First-principles data

CuGaGe (F-43m), (110) surface, 4.1 Å film | HSE06 (remark: doubtful) | density of states within about 0.2 eV of the Fermi energy: 0.354 states/eV per atom
AuPd2Sc5 (#140), Hf_Sc (12-fold site), on 1 of 20 sublattice sites | r2SCAN | cell length a: 7.256 Å | lattice constant c: 12.25 Å | doped-site bond distance d_avg, averaged over the 12 nearest neighbours: 3.130 Å | relative variation of the volume per atom: -0.244 %
RhCoAs2S2 (#4) | revTPSS | 50th-percentile optical transition energy: 2.972 eV
In4AgCu3Zr2Hf2Mg4 (#35) | r2SCAN | crystal density: 7.547 g/cm^3 | mean nearest-neighbor separation: 2.882 Å | cell length a: 9.543 Å | unit cell dimension b: 9.549 Å | lattice constant c: 6.734 Å | average bond length from Hf to its 14 closest atoms: 3.098 Å
La2Rh3Hg (R-3m) | PBEsol | volume: 19.5 Å^3/atom
IrRh6Co7 (P3m1), Cu substituting for Co (site 7 of 7), 14.3% Cu | r2SCAN | density of states within about 0.4 eV of the Fermi energy: 0.995 states/eV per atom | near-EF spin polarization: -17.35 % | net spin magnetic moment per cell: 15.26 Bohr magnetons | maximum site-projected spin moment: 2.091 Bohr magnetons
BiGd2O2 (#139), (100) surface plane, slab thickness = 3.9 Å | PBEsol (remark: doubtful) | workfunction: 4.42 eV
Ga4In3P7 (#160), P_Ga^{0} (site 1 of 4), 42-atom supercell, referenced to the pure elements | MACE-MPA-0 (machine-learned potential) | defect formation enthalpy ΔHf: 2.08 eV
CdZn3S4 (Cm), (010) surface, 7.7 Å film | HSE06 | calculated band-gap energy: 3.46 eV [measured: Cd0.25Zn0.75S (alloy, P63mc): band gap = 3.2 eV (film, optical absorption)]
Pd2ZrHf3 (#99), (110) surface plane, slab thickness = 4.6 Å | r2SCAN | mean nearest-neighbor separation: 2.693 Å | height difference between the highest and lowest nuclei in the film: 2.573 Å | separation of the closest pair of atoms: 2.587 Å
Zn4S2SeTe (#115), V_S^{0}, 32-atom supercell, referenced to the pure elements | HSE06 | defect formation enthalpy ΔHf: 3.64 eV
Mo5VTi2N4 (#25), Ti_Mo^{0} (site 1 of 5), 24-atom supercell, referenced to the pure elements | PBEsol | defect formation enthalpy ΔHf: -1.52 eV
yavapaiite-type ZrBaP2O8, N_O (site 3 of 3), on 1 of 24 sublattice sites | PBEsol | net spin magnetic moment per cell: 1 Bohr magnetons | maximum site-projected spin moment: 0.487 Bohr magnetons
Ag5Y4Mg (#123), Ag_i^{0}, 40-atom supercell, referenced to the pure elements | r2SCAN+D3(BJ)-ATM (remark: doubtful) | defect formation enthalpy ΔHf: 1.76 eV
Zn2TiMg (#225), (110) surface plane, slab thickness = 11.1 Å | PET-MAD-S 1.6 (machine-learned potential) | surface energy: 1.24 J/m2
TlGeSbBr6 (#149) | r2SCAN | calculated band-gap energy: 2.29 eV